Calculated properties

B2ONH (space group C2/m, no. 12) by r2SCAN+rVV10 → volume per atom 9.9 Å³ per atom
In2WN4 (space group R-3, no. 148) by DFT-r2SCAN → volume per atom 16.7 Å³ per atom
ZrTa2B4As2 (space group Immm, no. 71) by DFT-r2SCAN → volume per atom 13.3 Å³ per atom
La3GaN (space group Imma, no. 74) by DFT-r2SCAN → volume per atom 26.0 Å³ per atom
Rb2Co3Ni6In6Sn5 (space group R3m, no. 160) by r2SCAN+rVV10 → volume per atom 22.3 Å³ per atom
HfTi2CN2 (space group P3m1, no. 156) by DFT-r2SCAN → volume per atom 10.5 Å³ per atom
Ag3BeGaSnO6 (space group P-6c2), no spin by DFT-r2SCAN → volume per atom 11.9 Å³ per atom
SrCdB2O5 (space group P2_1/c, no. 14) by DFT-r2SCAN → volume per atom 12.4 Å³ per atom; vs experimental value: SrCdB2O5 (C2/c): volume = 11.88 Å³/atom (296 K, diffraction)
Cd2Al6Te11 (space group P21) by r2SCAN+rVV10 → volume per atom 32.2 Å³ per atom
Cs9K3B24O40Br4 (space group R3m, no. 160) by PBE0 → volume per atom 14.5 Å³ per atom
Fe2NiSi (space group F-43m, no. 216) by DFT-r2SCAN → volume per atom 11.1 Å³ per atom
Li4Pt(C6H4O2N)(C6H4O3N)3·4H2O (space group P1, no. 1) by r2SCAN+D4 → volume per atom 9.5 Å³ per atom
FeCO3 (space group C2/c) by r2SCAN+U → volume per atom 9.8 Å³ per atom; vs experimental value: FeCO3 (R-3c): volume = 9.75 Å³/atom (diffraction)
Bi8Mo7Se14S12 (space group P1) by r2SCAN+rVV10 → volume per atom 24.8 Å³ per atom
K2LaCo4Ge4 (space group I4/mmm, no. 139) by r2SCAN+rVV10 → volume per atom 19.9 Å³ per atom
Ac4Pd2ThTe8 (space group I-4, no. 82) by r2SCAN+rVV10 → volume per atom 33.2 Å³ per atom
NiFe2AsTe2 (space group P2_1/m, no. 11) by DFT-r2SCAN → volume per atom 23.0 Å³ per atom
Pt4Bi3Sb5 (space group P-1, no. 2) by DFT-r2SCAN → volume per atom 24.4 Å³ per atom
NaSmS2 (space group R-3m, no. 166) by r2SCAN+rVV10 → volume per atom 23.3 Å³ per atom
CsGaC9Te2 (space group C2/m, no. 12) by r2SCAN+rVV10 → volume per atom 18.6 Å³ per atom
Zn4TeS3 (space group R3m, no. 160) by DFT-r2SCAN → volume per atom 21.7 Å³ per atom
P-Cu2WS4 by DFT-r2SCAN → volume per atom 22.8 Å³ per atom
ErCuO2 (space group P6_3/mmc, no. 194) by DFT-HSE06 → volume per atom 14.9 Å³ per atom
In2(CN2)3 (space group P63/mcm) by DFT-r2SCAN → volume per atom 13.9 Å³ per atom